alpha-Bi2O3 (P21/c) by HSE06 => computed E<sub>g</sub> (direct) 3.69 eV, theoretical density 9.08 g/cm3, ΔE vs. competing phases 7 meV per atom; vs observed: density = 9.39 g/cm³ (α); Bi2O3 (β, tetragonal, P-421c): band gap = 2.58 eV
SrAg<sub>2</sub>GeS<sub>4</sub> (I222) by HSE06+D3 => computed E<sub>g</sub> (direct) 1.73 eV, theoretical density 4.88 g/cm3; vs observed: SrAg2GeS4 (tetragonal, I-42m): density = 4.688 g/cm³ (calculated from X-ray cell)
ScAsO<sub>3</sub> (R-3) by HSE06 => computed E<sub>g</sub> (direct) 4.76 eV
CuZn<sub>2</sub>AlS<sub>4</sub> (copper zinc aluminum sulfide) (Pc) by HSE06 => computed E<sub>g</sub> (direct) 3.05 eV, theoretical density 3.75 g/cm3, ΔE vs. competing phases 6 meV per atom
MgZn<sub>3</sub>BeSe<sub>5</sub> (magnesium zinc beryllium selenide) (P3m1) by HSE06 => computed E<sub>g</sub> (direct) 2.61 eV
CsHf4O7N (P42/m) by HSE06 => computed E<sub>g</sub> (direct) 4.94 eV
Li6O2Te (Fmmm), no spin by HSE06 => computed E<sub>g</sub> (direct) 2.85 eV, theoretical density 2.56 g/cm3
SnGe9 (P-1) by HSE06 => computed E<sub>g</sub> (direct) 0.48 eV, computed E<sub>g</sub> (with SOC) 0.37 eV; vs observed: Ge0.9Sn0.1 (alloy, Fd-3m): smallest direct gap = 0.53 eV (film, 59 nm, 82 K, photovoltage spectroscopy)
MnHfO4(AsO4) (P21/m) by HSE06 => computed E<sub>g</sub> (direct) 2.94 eV
Zn3WN4 (Pmn21) by HSE06 => computed E<sub>g</sub> (direct) 4.04 eV, theoretical density 7.36 g/cm3, ΔE vs. competing phases -126 meV per atom
CaLu<sub>2</sub>HfSe<sub>6</sub> (calcium lutetium hafnium selenide) (C2/m) by HSE06 => computed E<sub>g</sub> (direct) 2.65 eV, computed E<sub>g</sub> (with SOC) 1.84 eV
K<sub>2</sub>ZnO<sub>2</sub> (potassium zinc oxide) (Ibam) by HSE06 => computed E<sub>g</sub> (direct) 3.82 eV
LiMnSc3HfTe8 (R3m) by r2SCAN => computed E<sub>g</sub> (direct) 0.46 eV
Ca<sub>2</sub>SnS<sub>4</sub> (calcium tin sulfide) (Pbam) by HSE06 => computed E<sub>g</sub> (direct) 1.78 eV
Bi<sub>3</sub>Ga<sub>5</sub>O<sub>12</sub> (bismuth gallium oxide) (Ia-3d) by HSE06 => computed E<sub>g</sub> (direct) 4.56 eV, computed E<sub>g</sub> (with SOC) 3.78 eV
TlCd<sub>2</sub>O<sub>2</sub>(BO<sub>3</sub>) (C2/m) by HSE06 => computed E<sub>g</sub> (direct) 1.51 eV, computed E<sub>g</sub> (with SOC) 1.51 eV